DFT results

Compound; Space group; System; Functional; Remark; Average volume per atom [A^3/atom]; expt.
HgZn3S3Te; Cm; -; MACE-MPA-0 (machine-learned potential); -; 23.9; -
ordered Sc0.5In0.5N; P4/mmm; -2% uniaxial strain along [110]; PW91; -; 12.2; -
VNbO4; P-4m2; -; PBE; -; 10.3; -
Pb (elemental lead); Fm-3m; -; PBEsol+SOC; -; 30.1; volume 30.32 Å³/atom (diffraction)
AuI; P42/ncm; -; PET-MAD-S 1.6+D3(BJ) (machine-learned potential); -; 31.6; volume 32.48 Å³/atom (diffraction)
Zn3S2Se; P3m1; -4.5% biaxial strain in the (0001) plane; Stillinger-Weber (force field); -; 19.9; -
rock-salt zirconium(III) nitride; Fm-3m; -; PBEsol; -; 11.8; volume 11.99 Å³/atom (diffraction)
NaSbTe2; R-3m; -; PET-OMat-S (machine-learned potential); -; 32.4; -
PdNiAuZn; F-43m; -; PET-OMat-S (machine-learned potential); -; 14.4; -
In3GaTe2Se2; C2; -; r2SCAN; -; 30.6; -
Sn4GeSi7; Cm; -2% uniaxial strain along [010]; LDA; -; 23.6; -
LiIn3; Pm-3m; -; PBEsol+D3(BJ); -; 21.0; -
Ti2TaC2Si; P63mc; +2.25% biaxial strain in the (0001) plane; PBE; -; 12.6; -
rutile manganese(IV) oxide; -; -; PBEsol; not the ground state; 9.2; volume 9.26 Å³/atom (diffraction)
CsCl-type CuZr; -; -3% biaxial strain in the (111) plane; EAM (force field); -; 16.1; -
HgCePd; P-62m; -; PBEsol; -; 21.7; -
Sn (elemental tin); Pm-3m; at 0.5 GPa; WC; -; 27.7; Sn (I41/amd) at ambient pressure: volume 27.05 Å³/atom (diffraction)
ordered Sc0.5Al0.5N; I41/amd; -; SevenNet-0 (machine-learned potential); -; 10.2; -
LuAlO3 (lutetium orthoaluminate); R3m; -3% biaxial strain in the (0001) plane; PET-OMat-S (machine-learned potential); -; 11.1; -
W2S3Se; P3m1; at 4.5 GPa; PBE+D3(BJ); -; 16.9; -
SiGe; Pmm2; +2.4% biaxial strain in the (001) plane; Tersoff (force field); -; 21.9; -
VCo2Ge; Fm-3m; -; PBEsol; -; 11.5; -
ErNi2Si2; I4/mmm; -1.5% biaxial strain in the (100) plane; PBEsol; -; 14.2; unstrained ErNi2Si2 (I4/mmm): volume 14.84 Å³/atom (295 K, diffraction)
WSeTe; P-6m2; -; optB88-vdW; -; 23.7; -